[r2SCAN+rVV10] tetragonal zircon BiVO4 (I4_1/amd, no. 141): volume = 14 Å³/atom; vs lab value: volume = 14.63 Å³/atom (diffraction)
[r2SCAN0] Cd4P2I3 (Pbca, no. 61): volume = 29 Å³/atom; vs lab value: volume = 28.83 Å³/atom (diffraction)
[optB88-vdW] Heusler-type Mn3Si: volume = 11 Å³/atom; vs lab value: volume = 11.71 Å³/atom (diffraction)
[vdW-DF2] demicheleite-(Br) (BiSBr): volume = 32 Å³/atom; vs lab value: volume = 26.00 Å³/atom (diffraction)
[AFQMC] alpha-Al2O3 (R-3c, no. 167), geometry optimized with r2SCAN (remark: in a supercell of 10 atoms, carried to the infinite crystal by the RPA): volume = 9 Å³/atom; vs lab value: volume = 8.47 Å³/atom (diffraction)
[revPBE] orthorhombic CsPbBr3 (Pnma, no. 62): volume = 44 Å³/atom; vs lab value: volume = 39.66 Å³/atom (293 K, diffraction)
[PBE] T′-Nd2CuO4 (I4/mmm, no. 139): volume = 14 Å³/atom; vs lab value: volume = 13.53 Å³/atom (diffraction)
[PBE] CaMg2Bi2 (P-3m1, no. 164): volume = 31 Å³/atom; vs lab value: volume = 29.76 Å³/atom (diffraction)
[PET-OMat (a learned potential that was trained on PBE), at its own relaxed structure and not DFT's] L12 YPt3 (Pm-3m, no. 221): volume = 17 Å³/atom; vs lab value: volume = 16.93 Å³/atom (diffraction)
[r2SCAN+D4] K2Mg(CO3)2 (R-3m): volume = 12 Å³/atom
[vdW-DF3-opt2] K3NaSn3Se8 (P4/nbm, no. 125): volume = 30 Å³/atom
[vdW-DF2] CuSiO3·H2O (R-3): volume = 11 Å³/atom; vs lab value: volume = 9.99 Å³/atom (diffraction)
[vdW-DF2] Tl3AsS4 (Pnma): volume = 32 Å³/atom; vs lab value: volume = 27.39 Å³/atom (diffraction)
[r2SCAN] CsLaP4O12 (P2_1, no. 4): volume = 17 Å³/atom; vs lab value: volume = 16.23 Å³/atom (293 K, diffraction)
[vdW-DF2] CsTmCdTe3 (Cmcm, no. 63): volume = 41 Å³/atom; vs lab value: volume = 36.54 Å³/atom (293 K, diffraction)
[revTPSS] monoclinic ZrO2 (P21/c): volume = 12 Å³/atom; vs lab value: volume = 11.72 Å³/atom (diffraction)
[AM05] pyrochlore AgSbO3: volume = 14 Å³/atom; vs lab value: volume = 13.44 Å³/atom (298 K, diffraction)
[PET-OMATPES (a learned potential that was trained on r2SCAN), at its own relaxed structure and not DFT's] Na2O2 (P-62m, no. 189): volume = 12 Å³/atom; vs lab value: volume = 12.40 Å³/atom (diffraction)
[PBEsol] ErSi (Cmcm, no. 63): volume = 20 Å³/atom; vs lab value: volume = 20.52 Å³/atom (diffraction)
[PBEsol] L21 Ru2MnGe: volume = 13 Å³/atom
[r2SCAN] CaC2-type LaC2: volume = 17 Å³/atom; vs lab value: volume = 16.95 Å³/atom (diffraction)
[HSE06] BaV2O5(SeO3) (Pnma, no. 62): volume = 14 Å³/atom; vs lab value: volume = 14.02 Å³/atom (296 K, diffraction)
[r2SCAN0] delafossite CoPdO2 (R-3m, no. 166): volume = 10 Å³/atom
[revTPSS] RbAuCl4 (C2/c, no. 15): volume = 32 Å³/atom; vs lab value: volume = 29.33 Å³/atom (diffraction)